Task: estimate the r2SCAN result for Zr2MoGe2Si4 (C2) (at 6 GPa).
Answer: reflectance at 589 nm 48.27 %, extinction coefficient at 589 nm 2.258, refractive index at 193 nm 1.938 and extinction coefficient at 193 nm 3.236

Q: What does rev-vdW-DF2 give for Ta3NbAl12 (Im-3m)?
A: The reflectance at 589 nm is 50.95 %, the refractive index at 589 nm is 1.867, the extinction coefficient at 589 nm is 2.647, the refractive index at 193 nm is 1.339 and the extinction coefficient at 193 nm is 2.985.

Q: What does r2SCAN give for AuAg2SnBi (P3m1)?
A: The reflectance at 589 nm is 80.45 %, the refractive index at 589 nm is 1.661, the extinction coefficient at 589 nm is 5.187, the refractive index at 193 nm is 0.797 and the extinction coefficient at 193 nm is 1.674.

Q: What does LDA give for TiIr (Pm-3m) (pressurized to 4 GPa)?
A: The reflectance at 589 nm is 46.54 %, the refractive index at 589 nm is 3.889, the extinction coefficient at 589 nm is 2.280, the refractive index at 193 nm is 1.123 and the extinction coefficient at 193 nm is 2.544.

Q: What does r2SCAN give for ZnSiAs2 (I-42d) (at the lattice parameters of SnSiAs2)?
A: The reflectance at 589 nm is 46.89 %, the refractive index at 589 nm is 3.458, the extinction coefficient at 589 nm is 2.484, the refractive index at 193 nm is 1.149 and the extinction coefficient at 193 nm is 2.179.
Experiment gives unstrained ZnSiAs2 (I-42d) a refractive index of 3.1 (experimental value quoted from a compilation).

Q: What does r2SCAN give for NbCo2Ge (Fm-3m)?
A: The reflectance at 589 nm is 52.62 %, the refractive index at 589 nm is 5.987, the extinction coefficient at 589 nm is 1.314, the refractive index at 193 nm is 1.761 and the extinction coefficient at 193 nm is 2.652.

Task: estimate the HSE06+BSE result for NaCuSe (Cmme).
Answer: reflectance at 589 nm 19.23 % and refractive index at 589 nm 2.562

Q: What does PBEsol give for Pt2S2SeTe (P2_1/m)?
A: The reflectance at 589 nm is 54.35 %, the refractive index at 589 nm is 3.779, the extinction coefficient at 589 nm is 3.205, the refractive index at 193 nm is 1.871 and the extinction coefficient at 193 nm is 1.760.

Task: estimate the r2SCAN result for Al2NbB4 (Immm).
Answer: reflectance at 589 nm 48.35 %, refractive index at 589 nm 3.050, extinction coefficient at 589 nm 2.687, refractive index at 193 nm 2.361 and extinction coefficient at 193 nm 2.587

Task: estimate the PBEsol result for NbAg (P4/mmm).
Answer: reflectance at 589 nm 58.57 %, refractive index at 589 nm 2.311, extinction coefficient at 589 nm 3.369, refractive index at 193 nm 1.203 and extinction coefficient at 193 nm 1.946

Q: What does r²SCAN+rVV10 give for simple cubic P?
A: The reflectance at 589 nm is 84.39 %, the refractive index at 589 nm is 1.140, the extinction coefficient at 589 nm is 4.964, the refractive index at 193 nm is 1.829 and the extinction coefficient at 193 nm is 2.449.
Experimentally, P (white (yellow), I-43m) has a refractive index of 2.144.

Q: What does TM give for α-TiAu (+3% biaxial strain parallel to (110))?
A: The reflectance at 589 nm is 58.92 %, the refractive index at 589 nm is 3.203, the extinction coefficient at 589 nm is 3.678, the refractive index at 193 nm is 1.503 and the extinction coefficient at 193 nm is 2.231.

Task: estimate the r2SCAN result for MgLaPd2 (R-3m).
Answer: reflectance at 589 nm 50.29 %, refractive index at 589 nm 2.012, extinction coefficient at 589 nm 2.668, refractive index at 193 nm 0.996 and extinction coefficient at 193 nm 1.734

Q: What does AM05 give for NiSbSn (R-3m)?
A: The reflectance at 589 nm is 63.34 %, the refractive index at 589 nm is 2.603, the extinction coefficient at 589 nm is 3.927, the refractive index at 193 nm is 1.024 and the extinction coefficient at 193 nm is 2.407.

Q: What does PBEsol give for Ta4AlGa (Cmmm)?
A: The reflectance at 589 nm is 53.61 %, the refractive index at 589 nm is 3.654, the refractive index at 193 nm is 1.752 and the extinction coefficient at 193 nm is 2.493.

Task: estimate the r²SCAN+D3(BJ) result for InNbS3 (P21/m) (on the lattice of AuNbS3).
Answer: reflectance at 589 nm 33.05 %, refractive index at 589 nm 2.803, extinction coefficient at 589 nm 1.511, refractive index at 193 nm 1.556 and extinction coefficient at 193 nm 2.075

Q: What does PBEsol give for RuNi3SiGe (P-6m2)?
A: The reflectance at 589 nm is 51.89 %, the refractive index at 589 nm is 2.501, the extinction coefficient at 589 nm is 2.922, the refractive index at 193 nm is 2.112 and the extinction coefficient at 193 nm is 2.481.

Q: What does r2SCAN give for Cu3PTe4 (P-43m)?
A: The reflectance at 589 nm is 39.90 %, the refractive index at 589 nm is 2.742, the extinction coefficient at 589 nm is 2.061, the refractive index at 193 nm is 1.602 and the extinction coefficient at 193 nm is 2.184.

Task: estimate the PBEsol result for PdIn2F5 (P4/mmm) (-1% biaxial strain parallel to (001)) (remark: doubtful: the k-mesh, or the interpolation on it, may be too coarse).
Answer: reflectance at 589 nm 6.047 %, refractive index at 589 nm 1.649 and extinction coefficient at 589 nm 0.057

Task: estimate the PBEsol result for CuPtO3 (Cmmm).
Answer: reflectance at 589 nm 37.60 %, refractive index at 589 nm 3.009, extinction coefficient at 589 nm 1.794, refractive index at 193 nm 1.972 and extinction coefficient at 193 nm 1.395

Q: What does r2SCAN give for AgCuSe (P6_3/mmc)?
A: The reflectance at 589 nm is 39.58 %, the refractive index at 589 nm is 3.960, the extinction coefficient at 589 nm is 1.270, the refractive index at 193 nm is 1.820 and the extinction coefficient at 193 nm is 2.128.

Task: estimate the MS1 result for Bi (Pnma) (remark: doubtful).
Answer: reflectance at 589 nm 98.06 %, refractive index at 589 nm 0.144, extinction coefficient at 589 nm 5.318, refractive index at 193 nm 1.756 and extinction coefficient at 193 nm 2.249
Experimentally, Bi (R-3m) has a refractive index of 1.9 (at 589.3 nm, polarization of reflected light).

Task: estimate the PBEsol result for Pt2Ge2SSe3 (I4/mmm) (pressurized to 4 GPa).
Answer: reflectance at 589 nm 68.15 %, refractive index at 589 nm 2.721, extinction coefficient at 589 nm 4.509, refractive index at 193 nm 1.117 and extinction coefficient at 193 nm 1.833

Q: What does r2SCAN give for BaYMn2O6 (P4/mmm)?
A: The reflectance at 589 nm is 15.73 %, the refractive index at 589 nm is 1.605, the extinction coefficient at 589 nm is 0.913, the refractive index at 193 nm is 2.167 and the extinction coefficient at 193 nm is 0.820.